[r2SCAN] TiTa2C3 (I4/mmm): electronic DOS in a window of about ±0.2 eV centered on the Fermi energy = 0.302 states/eV per atom, orientationally averaged unscreened plasma frequency = 6.765 eV, bare in-plane plasma frequency ω_p,ab = 6.848 eV, intraband plasma frequency ω_p (E ∥ c) = 6.596 eV, orientationally averaged ρλ figure of merit = 8.738 10⁻¹⁶ Ω m², bulk resistivity × MFP, basal plane = 8.790 10⁻¹⁶ Ω m²
[PBEsol] Mo2AsP (P-6m2, no. 187): electronic DOS in a window of about ±0.2 eV centered on the Fermi energy = 0.426 states/eV per atom, average band velocity magnitude at E_F = 5.782 10⁵ m/s, shear modulus (VRH average) = 129.3 GPa, isotropic Young's modulus in the Voigt–Reuss–Hill (VRH) scheme = 324.3 GPa, C11 = 326.6 GPa, C12 = 125.1 GPa
[AM05] WC-type NbN: electronic DOS in a window of about ±0.2 eV centered on the Fermi energy = 0.119 states/eV per atom, orientationally averaged unscreened plasma frequency = 1.669 eV, bare in-plane plasma frequency ω_p,ab = 1.780 eV, orientationally averaged ρλ figure of merit = 56.33 10⁻¹⁶ Ω m², bulk resistivity × MFP, basal plane = 50.52 10⁻¹⁶ Ω m², ρ_0 × λ (∥ c) = 73.15 10⁻¹⁶ Ω m² [observed: NbN (Fm-3m): plasma energy = 10.6 eV (film, ellipsometry), plasma energy = 9.15 eV (film, Drude-Lorentz fit to a published dielectric function)]
[PBE] rocksalt LuS (Fm-3m, no. 225), -0.75% (001) biaxial strain: electronic DOS in a window of about ±0.2 eV centered on the Fermi energy = 0.422 states/eV per atom, average band velocity magnitude at E_F = 9.126 10⁵ m/s, strain energy per atom = 2.172 meV per atom, avg. in-plane stress (+ = tension) = -2.168 GPa
[PBEsol] Ta3NbC4 (I4/mmm, no. 139): electronic DOS in a window of about ±0.2 eV centered on the Fermi energy = 0.326 states/eV per atom, shear modulus (VRH average) = 235.2 GPa, isotropic Young's modulus in the Voigt–Reuss–Hill (VRH) scheme = 573.2 GPa, C11 = 789.3 GPa, C12 = 106.9 GPa, C13 = 121.1 GPa
[LDA] NbTiN2 (P4/nmm): electronic DOS in a window of about ±0.2 eV centered on the Fermi energy = 0.437 states/eV per atom
[BLYP] Mo3Ag (Pm-3n, no. 223): electronic DOS in a window of about ±0.2 eV centered on the Fermi energy = 0.905 states/eV per atom
[PBEsol] RhPtNiAl3 (P4mm): electronic DOS in a window of about ±0.2 eV centered on the Fermi energy = 0.369 states/eV per atom, shear modulus (VRH average) = 67.01 GPa, isotropic Young's modulus in the Voigt–Reuss–Hill (VRH) scheme = 180.3 GPa, C11 = 250.8 GPa, C12 = 154.8 GPa, C13 = 178.8 GPa
[r2SCAN] rocksalt TaC, +1% (001) biaxial strain: electronic DOS in a window of about ±0.2 eV centered on the Fermi energy = 0.310 states/eV per atom, average band velocity magnitude at E_F = 9.808 10⁵ m/s, orientationally averaged unscreened plasma frequency = 8.333 eV, bare in-plane plasma frequency ω_p,ab = 8.319 eV, intraband plasma frequency ω_p (E ∥ c) = 8.363 eV, orientationally averaged ρλ figure of merit = 7.082 10⁻¹⁶ Ω m² [observed: unstrained TaC (Fm-3m): plasma energy = 7.9 eV (fit to optical phase data)]
[RPBE] 1T-PdTe2: electronic DOS in a window of about ±0.2 eV centered on the Fermi energy = 0.492 states/eV per atom, average band velocity magnitude at E_F = 6.126 10⁵ m/s
[PBE] hcp Sr: electronic DOS in a window of about ±0.2 eV centered on the Fermi energy = 1.380 states/eV per atom, average band velocity magnitude at E_F = 2.695 10⁵ m/s
[PBE] VWSi (F-43m): electronic DOS in a window of about ±0.2 eV centered on the Fermi energy = 0.738 states/eV per atom, average band velocity magnitude at E_F = 3.416 10⁵ m/s, spin polarisation in the vicinity of the Fermi level = -13.12 %, highest spin magnetic moment among all atomic sites = 1.373 μ_B